compound  space group  system  method  remark  computed min. direct gap [eV]  experimental value
cubic CsRbSnI6  F-43m  +1.5% [111] uniaxial strain  GGA-PBE  doubtful: the gap is so narrow that the bands may be crossed or inverted  0.143  -
monoclinic ScCu2AlO4  C2/m  (001) in-plane biaxial strain of +1.5%, no out-of-plane cell relaxation  GGA-PBE  -  1.946  -
orthorhombic AlPS4  I222  under biaxial strain of +0.8% in the (001) plane  DFT-LDA  -  2.235  -
trigonal Bi3Te2S  P-3m1  -  r²SCAN+D3(BJ)  doubtful: the gap is so narrow that the bands may be crossed or inverted  0.111  -
CuAlTi2O6  R3  -2.25% biaxial strain in the (0001) plane  HSE  -  2.209  -
ZnAl2SnO6  P-3m1  +1% biaxial strain in the (0001) plane  B3LYP  -  0.341  -
B1 MgO  -  +1.5% [110] uniaxial strain  HSE  -  6.034  unstrained MgO (Fm-3m): band gap 7.8 eV
tetragonal Zr3GeO8  I-42m  under biaxial strain of -1.6% in the (001) plane  DFT-LDA  -  4.399  -
hexagonal Na2OsO4  P-62m  under biaxial strain of -3.6% in the (0001) plane  HSE06@PBE  -  1.842  -
trigonal BaSb2O6  P-31m  under biaxial strain of +1.6% in the (0001) plane  GGA-PBE  -  2.842  -
wurtzite GaN  -  -  DFT-LDA  -  1.894  band gap 3.39 eV (2H, direct)
wurtzite MgTe  -  under biaxial strain of -3.6% in the (0001) plane  HSEsol  -  3.079  unstrained MgTe (β, wurtzite, P63mc): band gap 3.49 eV (direct)
monoclinic InGa3O6  Cm  -  PBE+D3(BJ)  -  1.994  In0.5Ga1.5O3 (alloy, monoclinic beta-Ga2O3 type (dominant), C2/m): band gap 4.55 eV (film)
wurtzite AlN  -  at the lattice parameters of GaN  r²SCAN0  -  5.635  unstrained AlN (2H, P63mc): band gap 6.2 eV (300 K)
trigonal Zn3S2Se  P3m1  -  HSE06@PBE  -  2.445  -
orthorhombic GaVO4  Cmmm  -  GGA-PBE  -  0.429  -